Compound & Space group & Case & Method & Remark & Magnetization M [μ_B/atom] & measured \\
\hline
tetragonal CoNiCu$_{4}$ & P4/mmm, no. 123 & - & optPBE-vdW & - & 0.27 & - \\
trigonal ReFeNi & P3m1, no. 156 & - & HLE17 & not the ground state & 0.93 & - \\
TiAg2Au & Fmmm & - & PBEsol & doubtful: it relaxed to a cell whose proportions differ from the given one's by over 8% & 0.09 & - \\
Cu2Sb-type MnAlGe & P4/nmm & - & PBEsol & - & 0.58 & saturation moment per atom = 0.567 μB (Cu2Sb type) \\
tetragonal Co$_{2}$B & I4/mcm, no. 140 & biaxial ε$_{∥}$ = +0.8%, (001) plane & r2SCAN & - & 0.89 & unstrained Co2B (Al2Cu type, I4/mcm): saturation moment per atom = 0.507 μB (bulk magnetic measurements) \\
Cd2Mn3SSe4 & R3m & on the lattice of Cd2Zn3SSe4 & HSE06 & - & 1.50 & - \\
monoclinic GaPV$_{2}$O$_{8}$ & C2/m, no. 12 & lattice parameters set to AlGaV$_{2}$O$_{8}$ values & rVV10 & - & 0.17 & - \\
orthorhombic BaCu$_{3}$O$_{4}$ & Cmmm, no. 65 & uniaxial [001] strain of +3% & LDA & - & 0.00 & - \\
tetragonal NiPt$_{5}$Fe$_{2}$ & I4/mmm, no. 139 & - & HSEsol & - & 1.36 & - \\
La2Fe2O3S2 & I4/mmm & - & mBEEF & - & 0.89 & - \\
inverse Heusler Mn$_{2}$NiSn & - & - & PBEsol & not the ground state & 0.98 & Mn2NiSn (alloy, Fm-3m): saturation moment per atom = 0.7 μB (3 K, SQUID M(H) extrapolated from 7 T to zero field) \\
TiNb2Au9 & P-3m1 & - & PBEsol & doubtful: two programs disagree under PBEsol & 0.51 & - \\
MgMnNi4Au2N2 & I4/mmm, tetragonal & -3% biaxial strain in the (100) plane & HSE06 & not the ground state & 0.57 & - \\
tetragonal NdTaSbO & P4/nmm, no. 129 & - & PBEsol & - & 0.69 & - \\
full-Heusler MnCo$_{2}$Sb & - & - & HSEsol & - & 1.50 & - \\
orthorhombic FeF$_{4}$ & Cmmm, no. 65 & uniaxially strained by +1.5% along [100], zero transverse strain & r2SCAN & not the ground state & 0.00 & - \\